First-principles data

With r2SCAN meta-GGA, we obtain for ScV2GeB4 (space group P3m1, No. 156) a net magnetic moment μ of 0.0 μB/atom.
With HSE06 hybrid DFT, we obtain for Sr2HfZrO6 (space group Fm-3m, No. 225) a computed minimum vertical gap between the valence and conduction bands of 5.10 eV and a density ρ of 6.38 g/cc.
With GGA-PBE, we obtain for BaRhO3 (space group Pnma, No. 62) (nonmagnetic calculation) a V/N of 15 Å3/atom. Measurements on BaRhO3 (P63/mmc) find a volume of 13.78 Å³/atom (diffraction).
Calculations on Co2O3 (space group Immm, No. 71) (nonmagnetic calculation) with r²SCAN+U yield a density ρ of 6.12 g/cc. When Co2O3 (phase not stated) is measured, the density is 5.18 g/cm³ (288 to 298 K).
Calculations on U4Ru7As6 (space group Im-3m, No. 229) with GGA-PBE yield a maximum magnetic moment on an individual atom of 1.56 μ_B, a spontaneous magnetization of 0.00 T, an absolute DOS spin polarization at E_F of 0.0 % and an energy gain of the FM state over the most stable alternative spin configuration of -14 meV per magnetic atom.
Calculations on Na2PdTe (space group P63/mmc) with GGA-PBE yield a V/N of 24 Å3/atom.
With r²SCAN+rVV10, we obtain for InCl (space group P4/nmm) a density ρ of 4.39 g/cc and a cohesive energy E_c of 2.96 eV/atom. When InCl (P213) is measured, the density is 4.2 g/cm³ and the cohesive energy is 2.95 eV per atom.
Calculations on K2CrCl4 (space group P21/c, No. 14) with r²SCAN+rVV10 (remark: the magnetic order is undecided) yield a maximum magnetic moment on an individual atom of 3.44 μ_B, a spontaneous magnetization of 0.25 T and an energy gain of the FM state over the most stable alternative spin configuration of 0.0 meV per magnetic atom.
Calculations on SmZn2 (space group Fd-3m, No. 227) with r2SCAN meta-GGA yield a formation enthalpy of -0.4 eV/atom.
With r²SCANh, we obtain for Na3In2RhS6 (space group C2/m) a formation enthalpy of -1.1 eV/atom.
Calculations on Zr6SiSb2 (space group P-62m) with r2SCAN meta-GGA yield a density ρ of 6.95 g/cc, a cohesive energy E_c of 5.69 eV/atom and an electronic density of states at the Fermi level N(E_F) of 0.309 per eV per atom.
Calculations on Li4FePt5 (space group P-6m2, No. 187) with r2SCAN meta-GGA yield a V/N of 14 Å3/atom.
Calculations on P (space group R-3m) with optB86b-vdW yield a density ρ of 3.03 g/cc and an electronic density of states at the Fermi level N(E_F) of 0.408 per eV per atom. When P (yellow, I-43m) is measured, the density is 1800 kg/m³.
With HSE06 hybrid DFT, we obtain for SrZrN2 (space group P4/nmm, No. 129) a V/N of 17 Å3/atom.
With r2SCAN meta-GGA, we obtain for SmCd2Ga2 (space group I4/mmm, No. 139) a density ρ of 8.00 g/cc, an E_compound − E_competing phases of 17 meV/atom and an electronic density of states at the Fermi level N(E_F) of 0.22 per eV per atom.
With r2SCAN meta-GGA, we obtain for Mn13Fe4Co3B19 (space group P1, No. 1) a density ρ of 6.75 g/cc, an E_compound − E_competing phases of 41 meV/atom, a cohesive energy E_c of 5.30 eV/atom and an electronic density of states at the Fermi level N(E_F) of 0.39 per eV per atom.